BaIn2O4 in P21/m, Tl substituting for In (site 1 of 2), 1 in 8
functional: r²SCAN
calculated largest energy gap near the Fermi level: 2.358 eV
calculated E_gap (HOMO-LUMO): 2.358 eV
measured: undoped BaIn2O4 (monoclinic, P21/c): band gap 2.8 eV (powder, diffuse reflectance)

magnesium metasilicate post-perovskite in Cmcm, orthorhombic, magnesium-site scandium, 1 in 6
functional: TASK
net spin magnetic moment per cell: 0.999 μB
highest spin moment of any atom: 0.815 μB

NiVBaAs₂ in I4̄m2, tetragonal, nickel-site zinc, 1 in 5
functional: r²SCAN
length of lattice vector a: 4.033 Å
cell length c: 13.27 Å
mean dopant–neighbour distance over the 4 closest atoms: 2.528 Å
relative change in volume per atom: 1.671 %

Ca2Mg3Ir in P63/mmc, (10-10) surface, 5.1 Å film
functional: vdW-DF-cx
E_vac − E_F: 1.92 eV

ZnVHf₂(110) slab in P4/mmm, tetragonal, 20.8 Å film
functional: GGA-PBEsol
remark: doubtful
net magnetization: 0.09 Bohr magnetons per atom

Fe3Ni4Ga in I4/mmm
functional: GGA-PBEsol
average DOS within approximately ±0.4 eV of the Fermi level: 0.837 states/eV per atom
spin polarization near the Fermi level: -43.33 %
highest spin moment of any atom: 2.523 μB

AgCu₃Pd₁₀Mo₂ in Amm2, orthorhombic
functional: r²SCAN
V/N: 14.4 A^3/atom

Ga₆NP₃As₂ in Pm, monoclinic
functional: HSE06
calculated E_gap (HOMO-LUMO): 0.197 eV
calculated largest energy gap near the Fermi level: 0.210 eV

CoScBN in P4/nmm, tetragonal
functional: r²SCAN
length of lattice vector a: 3.303 Å
cell length c: 7.272 Å

Al₃Cu₂CoZrHf₂(010) slab in Amm2, orthorhombic, 16.7 Å film
functional: HSE12s
calculated VBM–CBM gap: 0.00 eV

Ra₂TeH₂(101) slab in I4/mmm, tetragonal, 12.7 Å film
functional: HSE06
ionization potential: 2.94 eV

SnPb₂MgSe₄ in C2/m, monoclinic
functional: PET-MAD-S 1.6 (machine-learned potential)
E_form: -0.78 eV/atom

Li5NBr2 in Immm, Cl substituting for Br, 1 in 8
functional: GW (G0W0@r2SCAN)
calculated largest energy gap near the Fermi level: 3.847 eV
calculated E_gap (HOMO-LUMO): 3.847 eV

Ti2Rh8ZnIn3Ga2 in I4/mmm
functional: PET-MAD-S 1.6 (machine-learned potential)
E_form: -0.69 eV/atom

Ta₂ZrMgO₈ in P2, monoclinic, oxygen-site phosphorus (site 2 of 4), 1 in 16
functional: HSE06
calculated largest energy gap near the Fermi level: 1.475 eV
calculated E_gap (HOMO-LUMO): 1.475 eV
net spin magnetic moment per cell: 1 μB

WLuO₄Cl in P1̄, triclinic, neutral tungsten-site vacancy, 28-atom cell
functional: GGA-PBEsol
remark: doubtful
net spin magnetic moment per cell: 0.000 μB
highest spin moment of any atom: 0.664 μB

H6CdI2C2N2O2 in P-1, P substituting for C, 1 in 4
functional: r2SCAN+D3(BJ)
length of lattice vector a: 4.167 Å
b-axis lattice constant: 7.659 Å
cell length c: 8.309 Å
mean separation between the doped site and its nearest neighbour (NN): 1.415 Å
relative change in volume per atom: 2.660 %

niobium monoxide in Pm3̄m, cubic, niobium-site rhodium, 8.33% Rh
functional: optB88-vdW
average DOS within approximately ±0.4 eV of the Fermi level: 0.451 states/eV per atom
spin polarization near the Fermi level: -3.61 %
net spin magnetic moment per cell: 0.967 μB
highest spin moment of any atom: 0.747 μB

Ga2In8AsP3Sb6 in Pm
functional: PET-MAD-S 1.6 (machine-learned potential)
V/N: 30.2 A^3/atom

AlAgAu₂(110) slab in P4/mmm, tetragonal, 6.6 Å film
functional: r²SCAN
average nearest-neighbor distance ⟨d_NN⟩: 2.712 Å
z_max − z_min of the slab's atomic positions: 4.603 Å
minimum interatomic distance: 2.646 Å

Hg₃Cd₄Te₇ in C2, monoclinic
functional: r2SCAN+D3(BJ)-ATM
calculated largest energy gap near the Fermi level: 0.403 eV
calculated E_gap (HOMO-LUMO): 0.403 eV

Pt₂Rh in I4/mmm, tetragonal
functional: r²SCAN
average DOS within approximately ±0.4 eV of the Fermi level: 1.519 states/eV per atom

Y5SnSe4 in I4/m, (100) surface, 9.2 Å film
functional: HISS
remark: doubtful
average DOS within approximately ±0.2 eV of the Fermi level: 0.317 states/eV per atom

beta-plutonium sesquioxide, neutral hydrogen at an interstitial site, 30-atom cell
functional: GGA-PBEsol
net spin magnetic moment per cell: 59 μB
highest spin moment of any atom: 4.141 μB